Simulation summary

Ni2MnTe3 in Pmmn; r2SCAN+rVV10; mean atomic volume: 23 Å³/atom
LiCu15P16N32 in I-4; r2SCANh; mean atomic volume: 10 Å³/atom
KCuO in I4/mmm; DFT-HSE06; mean atomic volume: 20 Å³/atom [measured: volume = 19.82 Å³/atom (diffraction)]
La3SnN2 in Pmmn; DFT-HSE06; mean atomic volume: 26 Å³/atom
Y2Al3Si4 in Cmce; DFT-r2SCAN; mean atomic volume: 18 Å³/atom
Na2SiTeO6 in R3; DFT-HSE06; mean atomic volume: 11 Å³/atom
Sc2Si2O7 in P2_1/c; r2SCAN+rVV10; mean atomic volume: 12 Å³/atom [measured: Sc2Si2O7 (C2/m): volume = 11.47 Å³/atom (diffraction)]
elpasolite K2NaAlF6; DFT-r2SCAN; mean atomic volume: 13 Å³/atom [measured: volume = 13.36 Å³/atom (diffraction)]
MnZr8Ge7O32 in C2; DFT-HSE06; mean atomic volume: 10 Å³/atom
Ga2SnO4 in Ama2; DFT-HSE06; mean atomic volume: 15 Å³/atom
Zr2SnO5 in Pmmn; DFT-r2SCAN; mean atomic volume: 13 Å³/atom
CoMnO3 in R-3; DFT-r2SCAN; mean atomic volume: 9 Å³/atom
NbSeCl3 in P2/c; r2SCAN+rVV10; mean atomic volume: 25 Å³/atom [measured: volume = 25.03 Å³/atom (293 K, diffraction)]
ZnTi4N3 in P6_3/mmc; DFT-r2SCAN; mean atomic volume: 11 Å³/atom
Ce3P2Te in P-3m1; DFT-r2SCAN; mean atomic volume: 29 Å³/atom
full-Heusler Co2TiSi; DFT-r2SCAN; mean atomic volume: 12 Å³/atom
orthorhombic Gd2TiO5; r2SCAN+U; mean atomic volume: 14 Å³/atom
Fe2Co3Ge in P-3m1; DFT-r2SCAN; mean atomic volume: 12 Å³/atom
BiGeTe3 in P-31m; DFT-r2SCAN; mean atomic volume: 36 Å³/atom
SrRh2Si9 in C2/c; DFT-r2SCAN; mean atomic volume: 17 Å³/atom
EuPd3B in Pm-3m; r2SCAN+rVV10; mean atomic volume: 16 Å³/atom [measured: volume = 14.78 Å³/atom (diffraction)]
Sr3Zr2O7 in I4/mmm; DFT-r2SCAN; mean atomic volume: 15 Å³/atom
Sc6TeO12 in R-3; DFT-r2SCAN; mean atomic volume: 11 Å³/atom
Ca2Ni7ZnP3 in I-4m2; DFT-r2SCAN; mean atomic volume: 14 Å³/atom
MgCo7B16O32 in C2; r2SCAN+U; mean atomic volume: 8 Å³/atom
La4Mg7Ge6 in C2/m; DFT-PBEsol; mean atomic volume: 23 Å³/atom [measured: volume = 23.76 Å³/atom (296 K, diffraction)]
UFeAl2 in Cmcm; DFT-r2SCAN; mean atomic volume: 17 Å³/atom
Cu16Mo8O31S in P1; r2SCANh; mean atomic volume: 14 Å³/atom
La2Ni3Ge in P-6m2; DFT-r2SCAN; mean atomic volume: 20 Å³/atom
ordered CdSe0.5S0.5 in Pna2_1; DFT-HSE06; mean atomic volume: 27 Å³/atom
Nb16V15TeO80 in Cm; DFT-r2SCAN; mean atomic volume: 17 Å³/atom
LiMg7 in P-6m2; DFT-r2SCAN; mean atomic volume: 22 Å³/atom